Relaxed structures from a DFT study of interstitial Pd in CdTe (F-43m)

They can include metastable forms and reference structures, such as a clean host or a free molecule. Learned potentials proposed many of the starting structures, and made any amorphous part.

A periodic cell (Cd27PdTe27, charge +1, atomic moments summing to 0.7 μB), relaxed in r2SCAN+rVV10:
55
Lattice="9.7754 0 -9.7754 0 9.7754 -9.7754 9.7754 9.7754 0" pbc="T T T"
Te 14.638 14.666 -17.975
Te 11.407 11.406 -17.936
Te 17.941 17.933 -17.944
Te 14.685 11.423 -14.754
Te 11.42 8.155 -14.68
Te 8.123 11.393 -14.712
Te 11.409 14.648 -14.685
Te 17.96 14.686 -14.657
Te 14.662 17.905 -14.697
Cd 9.703 9.74 -13.09
Cd 16.282 16.306 -13.058
Cd 13.068 13.126 -13.026
Pd 13.629 10.373 -12.458
Te 14.644 8.079 -11.459
Te 11.306 11.407 -11.46
Te 8.123 14.673 -11.473
Te 11.398 4.866 -11.423
Te 8.13 8.124 -11.416
Te 4.879 11.386 -11.443
Te 17.946 11.414 -11.406
Te 14.684 14.682 -11.394
Te 11.412 17.92 -11.434
Cd 6.54 3.28 -9.786
Cd 9.776 6.513 -9.802
Cd 3.272 6.566 -9.793
Cd 6.513 9.793 -9.815
Cd 12.995 9.834 -9.759
Cd 6.569 16.292 -9.754
Cd 9.735 13.179 -9.74
Te 8.159 4.894 -8.151
Te 11.406 8.137 -8.181
Te 4.907 8.156 -8.166
Te 8.155 11.407 -8.185
Te 14.675 11.409 -8.18
Te 11.442 14.688 -8.153
Cd 3.258 9.777 -6.563
Cd 16.275 9.77 -6.552
Cd 6.608 13.177 -6.598
Cd 9.774 3.257 -6.53
Cd 6.521 6.533 -6.54
Cd 13.03 6.525 -6.536
Cd 0.021 6.554 -6.534
Cd 9.784 9.788 -6.549
Cd 13.044 13.023 -6.545
Te 4.899 4.87 -4.936
Te 8.152 8.147 -4.912
Te 11.413 11.39 -4.926
Cd 6.5 3.24 -3.297
Cd 3.229 6.45 -3.323
Cd 9.797 6.537 -3.287
Cd 6.595 9.825 -3.29
Cd 13.037 9.77 -3.3
Cd 9.799 13.016 -3.288
Cd 0.032 0.012 -0.022
Cd 3.255 3.236 -0.041

A periodic cell (Cd27PdTe27, charge +1, atomic moments summing to 0.7 μB), relaxed in r2SCAN+rVV10 with forces of up to 0.14 eV/Å left:
55
Lattice="9.7754 0 -9.7754 0 9.7754 -9.7754 9.7754 9.7754 0" pbc="T T T"
Te 11.405 11.394 -17.914
Te 14.628 14.624 -17.907
Te 17.919 17.913 -17.872
Te 11.407 8.146 -14.675
Te 8.159 11.403 -14.667
Te 14.637 11.393 -14.675
Te 17.928 14.642 -14.702
Te 11.392 14.668 -14.661
Te 14.687 17.891 -14.692
Cd 16.315 16.285 -13.054
Cd 9.769 9.774 -13.039
Cd 6.515 13.01 -13.033
Cd 13.017 13.046 -13.04
Cd 13.071 19.515 -13.049
Te 11.429 4.875 -11.428
Te 8.149 8.124 -11.427
Te 14.606 8.168 -11.399
Te 4.889 11.368 -11.418
Te 11.377 11.412 -11.425
Te 17.927 11.429 -11.43
Te 14.687 14.635 -11.44
Te 8.118 14.651 -11.415
Te 11.45 17.863 -11.428
Pd 17.05 8.998 -10.496
Cd 6.511 3.27 -9.774
Cd 9.775 6.509 -9.808
Cd 0.125 9.788 -9.837
Cd 6.52 9.751 -9.794
Cd 12.983 9.841 -9.752
Cd 9.738 13.029 -9.789
Cd 13.078 16.253 -9.792
Cd 6.468 16.211 -9.749
Te 8.162 4.868 -8.172
Te 4.89 8.116 -8.167
Te 11.4 8.121 -8.177
Te 8.134 11.372 -8.165
Te 14.663 11.405 -8.151
Te 11.422 14.614 -8.191
Cd 6.508 6.483 -6.559
Cd 9.762 9.749 -6.554
Cd 6.504 0.043 -6.497
Cd 9.776 3.277 -6.515
Cd 0.097 6.468 -6.53
Cd 13.011 6.532 -6.513
Cd 3.276 9.753 -6.546
Cd 6.521 13.004 -6.53
Cd 13.032 13.027 -6.517
Te 4.903 4.853 -4.902
Te 8.142 8.094 -4.938
Te 11.426 11.324 -4.92
Cd 0.107 3.288 -3.372
Cd 6.552 9.784 -3.37
Cd 3.273 6.497 -3.334
Cd 9.745 6.531 -3.246
Cd 3.26 3.229 -0.031

A periodic cell (Cd27PdTe27, charge +4), relaxed in r2SCAN+rVV10 with forces of up to 0.15 eV/Å left:
55
Lattice="9.7754 0 -9.7754 0 9.7754 -9.7754 9.7754 9.7754 0" pbc="T T T"
Cd 9.804 9.809 -19.44
Te 17.906 17.914 -17.95
Te 11.447 11.422 -17.914
Te 14.667 14.694 -17.912
Cd 9.787 6.551 -16.293
Cd 16.28 13.059 -16.311
Te 11.395 8.148 -14.679
Te 8.138 11.388 -14.685
Te 14.644 11.412 -14.704
Te 11.397 14.632 -14.71
Te 17.919 14.656 -14.683
Te 14.649 17.926 -14.687
Cd 13.011 6.55 -13.058
Cd 9.764 9.786 -13.068
Cd 12.991 13.014 -13.071
Cd 9.794 3.392 -12.994
Cd 6.536 6.558 -13.044
Cd 3.383 9.819 -13.012
Te 17.879 11.331 -11.478
Te 14.64 14.655 -11.487
Te 11.302 17.876 -11.525
Te 11.427 4.927 -11.376
Te 14.638 8.137 -11.412
Te 8.148 8.153 -11.432
Te 4.907 11.435 -11.369
Te 11.382 11.391 -11.444
Te 8.109 14.635 -11.418
Cd 13.043 3.307 -9.769
Cd 9.77 6.58 -9.794
Cd 6.546 9.784 -9.806
Cd 12.999 9.795 -9.825
Cd 9.766 13.025 -9.836
Cd 6.454 3.387 -9.703
Cd 3.336 6.502 -9.735
Te 8.184 4.9 -8.162
Te 4.899 8.168 -8.169
Te 11.41 8.158 -8.163
Te 8.123 11.431 -8.176
Te 14.647 11.382 -8.186
Te 11.357 14.665 -8.197
Cd 3.365 3.405 -6.608
Cd 6.516 6.533 -6.557
Cd 9.72 9.774 -6.609
Cd 6.52 0.033 -6.534
Cd 9.752 3.237 -6.535
Cd 13.003 6.544 -6.528
Cd 3.251 9.765 -6.521
Te 4.905 4.91 -4.873
Te 8.135 8.147 -4.922
Te 11.361 11.364 -4.942
Cd 9.687 6.421 -3.357
Cd 6.518 3.241 -3.296
Cd 6.42 9.736 -3.336
Pd 10.377 10.398 -2.686
Cd 6.502 6.534 -0.037

A periodic cell (Cd27PdTe27), relaxed in r2SCAN+rVV10:
55
Lattice="9.7754 0 -9.7754 0 9.7754 -9.7754 9.7754 9.7754 0" pbc="T T T"
Te 17.915 17.924 -17.954
Te 11.392 11.402 -17.947
Te 14.648 14.669 -17.934
Cd 16.284 13.056 -16.307
Te 11.389 8.138 -14.701
Te 8.128 11.396 -14.693
Te 14.643 11.402 -14.7
Te 11.395 14.652 -14.698
Te 17.915 14.659 -14.676
Te 14.647 17.932 -14.684
Cd 13.001 6.53 -13.05
Cd 9.761 9.775 -13.069
Cd 16.244 9.767 -13.066
Cd 13.018 13.034 -13.065
Cd 16.28 16.309 -13.067
Cd 9.769 3.28 -13.041
Te 11.389 4.897 -11.417
Te 8.129 8.145 -11.433
Te 14.636 8.132 -11.423
Te 4.88 11.413 -11.419
Te 11.386 11.397 -11.44
Te 17.811 11.412 -11.421
Te 8.122 14.652 -11.422
Te 14.65 14.66 -11.444
Te 11.408 17.825 -11.424
Cd 13.019 3.274 -9.795
Cd 16.28 6.529 -9.79
Cd 9.776 6.553 -9.8
Cd 6.522 9.804 -9.806
Cd 13.021 9.796 -9.804
Cd 9.77 13.039 -9.805
Cd 6.499 3.349 -9.745
Cd 3.314 6.512 -9.748
Te 4.905 8.163 -8.158
Te 11.399 8.157 -8.169
Te 8.133 11.417 -8.17
Te 14.66 11.411 -8.181
Te 11.392 14.666 -8.179
Te 8.161 4.916 -8.147
Cd 3.337 3.362 -6.573
Cd 9.767 9.8 -6.551
Cd 16.279 9.781 -6.551
Cd 9.769 3.251 -6.539
Cd 13.02 6.539 -6.532
Cd 6.54 6.565 -6.516
Cd 3.239 9.786 -6.546
Cd 9.752 16.295 -6.545
Te 11.419 11.455 -5.013
Te 4.911 4.923 -4.885
Te 8.161 8.165 -4.892
Cd 3.266 0.033 -3.287
Cd 6.511 3.253 -3.275
Cd 9.755 6.487 -3.284
Pd 10.423 10.418 -2.661
Cd 9.772 9.788 -0.025

A periodic cell (Cd64PdTe64), relaxed in r2SCAN+rVV10:
129
Lattice="-13.0339 0 13.0339 0 13.0339 13.0339 -13.0339 13.0339 0" pbc="T T T"
Cd -3.248 3.248 -0.001
Cd -6.455 6.458 0.015
Cd -9.789 9.794 0.023
Cd -3.245 0.003 3.245
Cd 0 3.249 3.247
Cd -9.773 6.518 3.255
Cd -13.037 9.776 3.262
Cd -6.517 9.775 3.256
Cd -9.776 13.039 3.264
Te -4.884 4.884 4.881
Te -8.142 8.143 4.886
Te -11.403 11.402 4.888
Te -14.659 14.66 4.885
Cd -6.452 0.018 6.45
Cd -9.772 3.257 6.515
Cd -3.255 3.257 6.512
Cd -13.027 6.513 6.511
Cd -6.511 6.513 6.511
Cd -0.019 6.456 6.452
Cd -16.276 9.765 6.517
Cd -9.773 9.773 6.514
Cd -3.255 9.774 6.517
Cd -13.032 13.03 6.515
Cd -6.513 13.027 6.514
Cd -9.767 16.275 6.521
Te -8.142 4.886 8.14
Te -11.401 8.142 8.143
Te -4.885 8.142 8.142
Te -14.659 11.402 8.146
Te -8.144 11.4 8.144
Te -17.912 14.662 8.144
Te -11.406 14.656 8.148
Te -14.662 17.913 8.146
Cd -9.786 0.025 9.785
Cd -13.036 3.262 9.773
Cd -6.515 3.258 9.771
Cd -16.276 6.519 9.763
Cd -9.772 6.514 9.772
Cd -3.254 6.518 9.772
Cd -19.523 9.785 9.773
Cd -13.029 9.773 9.772
Cd -6.513 9.773 9.772
Cd -0.014 9.789 9.785
Cd -16.289 13.03 9.775
Cd -9.774 13.028 9.774
Cd -3.26 13.035 9.776
Cd -13.029 16.291 9.778
Cd -6.517 16.272 9.768
Cd -9.773 19.523 9.781
Te -11.403 4.886 11.401
Te -14.659 8.145 11.403
Te -8.143 8.142 11.4
Te -17.926 11.412 11.407
Te -11.403 11.4 11.403
Te -4.886 11.401 11.403
Te -21.177 14.674 11.41
Te -14.66 14.66 11.403
Te -8.148 14.655 11.406
Te -17.915 17.917 11.397
Te -11.409 17.927 11.41
Te -14.668 21.179 11.409
Cd -9.775 3.262 13.035
Cd -13.032 6.514 13.029
Cd -6.512 6.513 13.026
Cd -16.291 9.778 13.024
Cd -9.773 9.772 13.028
Cd -3.258 9.775 13.034
Cd -19.554 13.042 13.04
Cd -13.032 13.031 13.031
Cd -6.514 13.03 13.031
Cd -16.29 16.29 13.033
Cd -9.778 16.29 13.028
Cd -13.038 19.557 13.04
Te -14.66 4.885 14.659
Te -17.913 8.149 14.661
Te -11.406 8.145 14.655
Te -21.178 11.415 14.673
Te -14.663 11.402 14.658
Te -8.147 11.403 14.656
Te -24.435 14.658 14.657
Te -17.919 14.666 14.667
Te -11.403 14.658 14.661
Te -4.886 14.66 14.658
Te -21.171 17.917 14.656
Te -14.663 17.917 14.665
Te -8.148 17.914 14.66
Te -17.916 21.171 14.655
Te -11.411 21.181 14.672
Te -14.657 24.437 14.657
Cd -16.29 6.516 16.287
Cd -9.767 6.518 16.272
Cd -13.03 9.777 16.286
Cd -6.517 9.766 16.271
Cd -16.291 13.032 16.29
Cd -9.778 13.026 16.29
Cd -19.543 16.3 16.299
Cd -13.033 16.288 16.29
Cd -6.515 16.291 16.287
Cd -16.297 19.542 16.296
Te -14.663 8.148 17.911
Te -17.917 11.398 17.918
Te -11.41 11.403 17.924
Te -21.17 14.659 17.92
Te -14.666 14.662 17.918
Te -8.147 14.662 17.91
Te -24.412 17.896 17.898
Te -17.936 17.938 17.937
Te -11.398 17.916 17.915
Te -21.178 21.178 17.899
Te -14.659 21.17 17.916
Te -17.895 24.413 17.893
Cd -9.774 9.773 19.52
Cd -16.298 16.297 19.542
Cd -13.037 13.037 19.553
Cd -19.576 19.574 19.575
Te -14.67 11.411 21.179
Te -17.916 14.657 21.172
Te -11.411 14.672 21.176
Te -21.178 17.901 21.182
Te -14.659 17.917 21.169
Te -24.525 21.167 21.169
Te -17.906 21.18 21.179
Te -21.173 24.529 21.164
Pd -22.122 22.121 22.126
Te -14.657 14.659 24.435
Te -17.898 17.899 24.412
Te -24.433 24.441 24.434
Te -21.169 21.178 24.53
Cd -26.061 26.064 26.061

A periodic cell (Cd64PdTe64, charge +1, atomic moments summing to 0.7 μB), relaxed in r2SCAN+rVV10:
129
Lattice="-13.0339 0 13.0339 0 13.0339 13.0339 -13.0339 13.0339 0" pbc="T T T"
Cd -9.807 9.822 0.04
Cd -3.246 0.01 3.24
Cd -6.508 3.276 3.236
Cd -9.765 6.529 3.251
Cd -13.039 9.787 3.261
Cd -9.784 13.046 3.268
Te -4.884 4.892 4.88
Te -8.14 8.151 4.882
Te -11.405 11.405 4.887
Te -14.661 14.665 4.883
Cd -6.414 0.054 6.41
Cd -9.767 3.272 6.511
Cd -3.241 3.275 6.504
Cd -13.016 6.518 6.505
Cd -6.511 6.524 6.508
Cd -16.26 9.762 6.509
Cd -9.772 9.779 6.512
Cd -13.035 13.032 6.511
Cd -9.772 16.273 6.515
Te -8.139 4.894 8.136
Te -11.398 8.146 8.138
Te -4.886 8.153 8.138
Te -14.66 11.402 8.143
Te -8.143 11.409 8.137
Te -17.905 14.673 8.144
Te -11.408 14.66 8.141
Te -14.645 17.942 8.136
Cd -19.458 9.776 9.718
Cd -9.791 0.04 9.792
Cd -13.028 3.263 9.771
Cd -6.513 3.274 9.765
Cd -16.246 6.503 9.769
Cd -9.771 6.52 9.768
Cd -3.254 6.532 9.762
Cd -13.022 9.776 9.765
Cd -6.517 9.782 9.767
Cd -0.046 9.833 9.798
Cd -16.288 13.024 9.771
Cd -9.773 13.033 9.766
Cd -3.274 13.053 9.779
Cd -13.036 16.289 9.76
Cd -6.526 16.28 9.761
Cd -9.798 19.497 9.777
Te -11.399 4.889 11.395
Te -14.652 8.15 11.399
Te -8.141 8.147 11.394
Te -17.93 11.402 11.403
Te -11.402 11.408 11.396
Te -4.891 11.41 11.398
Te -21.168 14.677 11.401
Te -14.665 14.666 11.391
Te -8.148 14.663 11.399
Te -17.907 17.925 11.386
Te -11.421 17.926 11.412
Te -14.67 21.192 11.404
Cd -13.042 0.02 13.038
Cd -16.283 3.255 13.031
Cd -9.775 3.263 13.025
Cd -19.461 6.482 13.032
Cd -13.027 6.514 13.022
Cd -6.509 6.519 13.013
Cd -16.273 9.781 13.021
Cd -9.769 9.779 13.015
Cd -3.265 9.789 13.03
Cd -19.557 13.044 13.034
Cd -13.025 13.044 13.018
Cd -6.516 13.037 13.026
Cd -16.29 16.297 13.024
Cd -9.764 16.294 13.027
Cd -13.047 19.575 13.04
Te -11.402 8.151 14.645
Te -21.163 17.915 14.641
Te -8.138 17.945 14.637
Te -17.909 21.171 14.645
Te -14.662 4.893 14.655
Te -17.912 8.168 14.659
Te -21.178 11.425 14.674
Te -14.657 11.417 14.651
Te -8.146 11.408 14.652
Te -24.433 14.669 14.658
Te -17.916 14.666 14.652
Te -11.398 14.67 14.654
Te -4.889 14.666 14.655
Te -14.662 17.924 14.655
Te -11.412 21.187 14.669
Te -14.66 24.443 14.655
Cd -9.774 6.505 16.242
Cd -6.511 9.768 16.249
Cd -13.039 3.253 16.275
Cd -16.288 6.517 16.282
Cd -19.553 9.786 16.295
Cd -13.028 9.779 16.265
Cd -16.288 13.042 16.285
Cd -9.776 13.029 16.279
Cd -19.546 16.294 16.285
Cd -13.029 16.3 16.283
Cd -16.296 19.546 16.289
Te -14.665 8.166 17.906
Te -17.916 11.413 17.912
Te -11.413 11.407 17.92
Te -21.173 14.666 17.914
Te -14.657 14.67 17.911
Te -8.148 14.673 17.9
Te -24.409 17.902 17.89
Te -17.926 17.922 17.918
Te -11.39 17.922 17.904
Te -21.159 21.152 17.873
Te -14.653 21.167 17.907
Te -17.891 24.402 17.887
Cd -9.724 9.784 19.446
Cd -13.042 6.474 19.455
Cd -16.3 9.786 19.548
Cd -19.55 13.036 19.545
Cd -16.292 16.296 19.54
Cd -13.037 13.051 19.552
Cd -19.563 19.545 19.552
Te -14.682 11.433 21.168
Te -17.921 14.669 21.168
Te -11.401 14.676 21.167
Te -21.188 17.915 21.174
Te -14.645 17.913 21.159
Te -17.884 21.145 21.156
Te -24.506 21.217 21.176
Te -21.173 24.513 21.169
Pd -22.146 22.138 22.132
Te -14.661 14.67 24.43
Te -17.899 17.903 24.4
Te -24.441 24.46 24.438
Te -21.191 21.21 24.493

A periodic cell (Cd64PdTe64), relaxed in r2SCAN+rVV10:
129
Lattice="-13.0339 0 13.0339 0 13.0339 13.0339 -13.0339 13.0339 0" pbc="T T T"
Cd -0.004 0.002 0.005
Cd -3.256 3.248 0.008
Cd -6.535 6.523 0.01
Cd -9.784 9.778 0.006
Cd -6.52 3.259 3.265
Cd -0.011 3.261 3.256
Cd -13.039 9.776 3.263
Cd -6.541 9.772 3.26
Cd -16.294 13.034 3.263
Cd -9.786 13.042 3.26
Te -4.884 4.888 4.881
Te -8.154 8.134 4.891
Te -11.412 11.405 4.889
Te -14.672 14.667 4.888
Cd -6.52 0.003 6.525
Cd -9.779 3.257 6.521
Cd -3.266 3.262 6.52
Cd -6.517 6.513 6.517
Cd -0.009 6.522 6.532
Cd -16.293 9.777 6.522
Cd -9.776 9.78 6.51
Cd -3.253 9.767 6.529
Cd -13.039 13.045 6.511
Cd -6.533 13.041 6.53
Cd -9.782 16.293 6.526
Te -8.148 4.881 8.149
Te -11.397 8.14 8.133
Te -4.885 8.135 8.147
Te -14.668 11.417 8.137
Te -11.411 14.662 8.149
Te -8.152 11.399 8.151
Te -17.925 14.659 8.154
Te -14.671 17.919 8.151
Cd -13.016 9.797 9.741
Cd -9.78 0.006 9.783
Cd -13.031 3.262 9.782
Cd -6.52 3.259 9.781
Cd -9.774 6.524 9.774
Cd -19.55 9.786 9.793
Cd -6.506 9.78 9.768
Cd -0.003 9.776 9.781
Cd -16.294 13.036 9.782
Cd -9.78 13.038 9.776
Cd -3.255 13.034 9.776
Cd -13.038 16.299 9.776
Cd -6.53 16.286 9.777
Cd -16.296 19.549 9.784
Cd -9.781 19.554 9.784
Te -14.691 8.161 11.307
Te -11.413 4.899 11.406
Te -8.126 8.142 11.392
Te -17.921 11.409 11.42
Te -11.4 11.408 11.4
Te -4.883 11.402 11.406
Te -21.19 14.669 11.412
Te -14.668 14.671 11.401
Te -8.152 14.658 11.41
Te -17.924 17.914 11.414
Te -11.408 17.918 11.411
Te -14.665 21.174 11.41
Cd -9.788 3.274 13.037
Cd -13.061 6.511 13.023
Cd -9.735 9.8 13.011
Cd -19.562 13.041 13.038
Cd -6.508 13.043 13.033
Cd -13.015 13.063 13.015
Cd -16.294 16.292 13.042
Cd -9.775 16.297 13.038
Cd -19.55 19.553 13.04
Cd -13.038 19.55 13.039
Cd -16.293 22.809 13.038
Cd -16.323 9.796 13.069
Pd -13.696 9.141 13.676
Te -14.67 4.877 14.663
Te -17.945 8.144 14.673
Te -11.314 8.138 14.655
Te -21.19 11.408 14.667
Te -8.129 11.414 14.666
Te -14.669 11.511 14.692
Te -24.446 14.667 14.664
Te -17.934 14.666 14.669
Te -11.396 14.668 14.671
Te -4.887 14.66 14.672
Te -21.185 17.925 14.666
Te -14.666 17.917 14.669
Te -8.151 17.918 14.672
Te -17.92 21.175 14.669
Te -11.411 21.176 14.668
Te -14.666 24.434 14.667
Cd -16.287 6.531 16.282
Cd -13.037 9.765 16.311
Cd -9.776 13.032 16.294
Cd -19.562 16.303 16.3
Cd -13.039 16.289 16.294
Cd -16.295 19.549 16.298
Cd -9.785 19.548 16.296
Cd -19.546 22.813 16.296
Cd -16.367 13.064 16.365
Cd -22.795 19.519 16.351
Te -14.667 8.139 17.936
Te -17.948 11.378 17.947
Te -11.406 11.395 17.919
Te -21.187 14.664 17.926
Te -14.661 14.659 17.933
Te -8.15 14.656 17.928
Te -24.459 17.911 17.937
Te -17.926 17.919 17.932
Te -11.413 17.912 17.925
Te -21.177 21.185 17.934
Te -14.668 21.176 17.925
Te -17.922 24.437 17.931
Cd -9.778 9.784 19.563
Cd -13.03 13.025 19.55
Cd -16.294 16.294 19.558
Cd -19.552 19.555 19.562
Cd -13.04 19.551 19.551
Te -14.662 11.399 21.182
Te -17.924 14.66 21.185
Te -11.409 14.657 21.182
Te -21.185 17.921 21.185
Te -14.663 17.918 21.186
Te -24.44 21.178 21.187
Te -17.927 21.186 21.188
Te -21.18 24.44 21.194
Cd -16.353 19.498 22.797
Te -14.662 14.658 24.439
Te -21.188 21.181 24.444
Te -24.444 24.436 24.444
Te -17.945 17.901 24.464

A periodic cell (Cd27PdTe27), relaxed in r2SCAN+rVV10 with forces of up to 0.15 eV/Å left:
55
Lattice="9.7754 0 -9.7754 0 9.7754 -9.7754 9.7754 9.7754 0" pbc="T T T"
Te 11.451 11.367 -17.908
Te 14.668 14.663 -17.941
Te 17.926 17.923 -17.934
Cd 9.815 13.001 -16.287
Cd 13.079 16.29 -16.264
Cd 6.522 9.739 -16.243
Te 11.421 8.114 -14.673
Te 8.185 11.364 -14.658
Te 14.707 11.389 -14.671
Te 11.445 14.624 -14.667
Te 17.809 14.776 -14.654
Te 14.572 18.003 -14.6
Cd 9.659 3.386 -13.035
Cd 9.823 9.758 -13.03
Cd 6.561 12.992 -13.026
Cd 13.064 13 -13.038
Cd 9.839 16.261 -13.033
Cd 6.414 6.628 -12.904
Pd 4.432 8.604 -11.715
Te 4.83 11.363 -11.485
Te 11.453 17.997 -11.51
Te 11.427 4.848 -11.411
Te 8.231 8.112 -11.373
Te 14.671 8.143 -11.416
Te 11.42 11.395 -11.395
Te 17.968 11.38 -11.405
Te 14.694 14.576 -11.376
Te 8.157 14.66 -11.42
Cd 3.357 6.608 -9.874
Cd 6.435 9.669 -9.862
Cd 0.06 9.759 -9.77
Cd 13.05 9.78 -9.772
Cd 3.287 13.001 -9.772
Cd 9.775 13.037 -9.774
Cd 6.564 3.2 -9.744
Cd 9.84 6.473 -9.741
Te 8.051 11.383 -8.254
Te 11.414 14.757 -8.257
Te 8.182 4.847 -8.129
Te 4.938 8.087 -8.08
Te 11.438 8.131 -8.13
Te 14.679 11.372 -8.118
Cd 3.286 3.381 -6.641
Cd 9.673 9.747 -6.639
Cd 6.576 6.467 -6.456
Cd 3.302 9.751 -6.498
Cd 6.542 13.052 -6.535
Cd 9.77 16.292 -6.528
Te 11.161 11.637 -5.147
Te 4.902 4.844 -4.868
Te 8.19 8.128 -4.869
Cd 12.744 10.135 -3.566
Cd 3.272 6.508 -3.257
Cd 6.549 9.775 -3.254
Cd 6.529 6.527 -0.014

A periodic cell (Cd64PdTe64, charge +1, atomic moments summing to 0.7 μB), relaxed in r2SCAN+rVV10:
129
Lattice="-13.0339 0 13.0339 0 13.0339 13.0339 -13.0339 13.0339 0" pbc="T T T"
Cd -13.036 9.788 3.25
Cd -6.515 3.262 3.263
Cd -9.775 6.538 3.258
Cd -3.241 6.505 3.283
Cd -9.777 13.035 3.258
Cd -13.027 16.284 3.264
Te -4.889 4.886 4.897
Te -8.141 8.158 4.897
Te -11.404 11.4 4.887
Te -14.675 14.666 4.884
Cd -9.77 3.262 6.52
Cd -6.513 6.527 6.522
Cd -9.78 9.789 6.519
Cd -19.544 13.039 6.524
Cd -13.041 13.037 6.491
Cd -16.296 16.29 6.527
Te -8.138 4.887 8.146
Te -11.395 8.122 8.147
Te -4.894 8.17 8.14
Te -14.66 11.406 8.126
Te -11.44 14.697 8.119
Te -14.681 17.944 8.14
Te -8.165 11.417 8.162
Te -17.909 14.647 8.16
Cd -12.995 9.796 9.704
Cd -9.755 13.161 9.714
Cd -9.785 0.005 9.778
Cd -13.038 3.257 9.779
Cd -9.757 6.506 9.792
Cd -3.261 6.55 9.772
Cd -6.513 9.797 9.779
Cd -16.28 13.009 9.79
Cd -19.542 16.29 9.772
Cd -13.04 16.347 9.766
Te -11.397 4.875 11.404
Te -14.64 8.101 11.437
Te -8.135 8.15 11.399
Te -17.939 11.403 11.41
Te -11.327 11.402 11.407
Te -4.887 11.415 11.403
Te -21.183 14.666 11.394
Te -14.688 14.71 11.38
Te -8.14 14.686 11.418
Te -17.927 17.943 11.386
Te -11.407 17.933 11.413
Te -14.664 21.194 11.403
Pd -13.722 10.506 12.344
Cd -13.037 0.006 13.032
Cd -16.29 3.258 13.03
Cd -6.509 6.528 13.035
Cd -22.816 9.788 13.033
Cd -3.258 9.789 13.029
Cd -19.574 13.037 13.026
Cd -6.508 13.042 13.033
Cd -13.045 13.156 13.009
Cd -22.803 16.283 13.04
Cd -16.3 16.347 13.028
Cd -9.781 16.318 13.041
Cd -13.035 19.577 13.032
Cd -6.531 19.552 13.028
Cd -12.997 6.471 13.072
Cd -16.365 9.8 13.087
Cd -9.733 9.756 13.065
Te -17.945 14.696 14.627
Te -14.665 4.876 14.673
Te -17.923 8.122 14.683
Te -11.402 8.151 14.667
Te -21.179 11.402 14.665
Te -14.652 11.408 14.74
Te -8.13 11.41 14.667
Te -24.438 14.656 14.664
Te -11.392 14.658 14.677
Te -4.888 14.673 14.661
Te -21.185 17.933 14.654
Te -14.655 17.933 14.66
Te -8.145 17.926 14.677
Te -17.916 21.187 14.658
Te -11.402 21.19 14.665
Te -14.663 24.442 14.656
Cd -19.553 9.791 16.295
Cd -13.002 9.754 16.337
Cd -9.758 13.022 16.31
Cd -3.257 13.04 16.28
Cd -16.346 13.161 16.312
Cd -19.564 16.323 16.296
Cd -13.028 16.319 16.287
Cd -22.802 19.559 16.297
Cd -16.291 19.564 16.285
Cd -19.538 22.815 16.294
Te -14.667 8.15 17.935
Te -17.903 11.419 17.903
Te -11.399 11.409 17.939
Te -21.182 14.669 17.917
Te -14.647 14.687 17.932
Te -8.141 14.664 17.927
Te -24.446 17.934 17.915
Te -17.92 17.933 17.92
Te -11.39 17.926 17.921
Te -21.182 21.193 17.919
Te -14.658 21.184 17.913
Te -17.919 24.451 17.915
Cd -19.553 13.054 19.548
Cd -22.802 16.324 19.534
Cd -19.558 19.564 19.542
Cd -13.042 19.551 19.532
Cd -16.291 22.818 19.524
Cd -16.288 9.798 19.556
Cd -13.032 13.041 19.562
Cd -16.299 16.32 19.561
Cd -26.064 19.562 19.561
Cd -22.806 22.813 19.565
Te -14.663 11.416 21.183
Te -17.922 14.671 21.181
Te -11.404 14.672 21.181
Te -21.181 17.933 21.181
Te -14.656 17.939 21.194
Te -24.441 21.186 21.188
Te -17.934 21.209 21.166
Te -21.184 24.45 21.183
Cd -13.037 9.79 22.811
Cd -16.292 13.043 22.811
Cd -19.541 16.321 22.805
Cd -22.814 19.564 22.813
Cd -16.332 19.57 22.765
Cd -19.575 22.816 22.81
Te -14.665 14.664 24.438
Te -17.906 17.94 24.445
Te -21.186 21.183 24.446
Te -24.444 24.443 24.44
